monoclinic SrCuSbOSe<sub>2</sub> (space group P2<sub>1</sub>/m) was studied in r²SCAN, where its volume per atom equals 21 A^3/atom.
Within r2SCAN+rVV10, orthorhombic Sr<sub>2</sub>InGeSe<sub>5</sub> (space group Cmc2<sub>1</sub>) is found to have a volume per atom of 26 A^3/atom.
KTl2InCl6 (space group R-3) was studied in r2SCAN+rVV10, where its volume per atom equals 30 A^3/atom.
orthorhombic Sc<sub>2</sub>GaAs (space group Cmcm) was studied in r²SCAN, where its volume per atom equals 20 A^3/atom.
GdCl3·6H2O (space group P2/c) was studied in r2SCAN+rVV10, where its volume per atom equals 11 A^3/atom.
Cs2CuBr4 (space group Pnma) was studied in r2SCAN+U+rVV10, where its volume per atom equals 36 A^3/atom. Experiment gives Cs2CuBr4 (Pnma) a volume of 37.52 Å³/atom (diffraction).
SrMg2Ir2B (space group P4/mmm) was studied in r²SCAN, where its volume per atom equals 19 A^3/atom.
Within r2SCAN+rVV10, triclinic NpH<sub>4</sub>I<sub>5</sub> (space group P1) is found to have a volume per atom of 31 A^3/atom.
Within r²SCAN, tetragonal Tl<sub>4</sub>InF<sub>5</sub> (space group I4) is found to have a volume per atom of 21 A^3/atom.
orthorhombic Li<sub>2</sub>CuRhF<sub>8</sub> (space group Cmmm) was studied in r²SCAN, where its volume per atom equals 11 A^3/atom.
Within r²SCAN, La2MgPd5 (space group I4mm) is found to have a volume per atom of 20 A^3/atom.
Within r²SCAN, ScNiPtZn (space group F-43m) is found to have a volume per atom of 15 A^3/atom.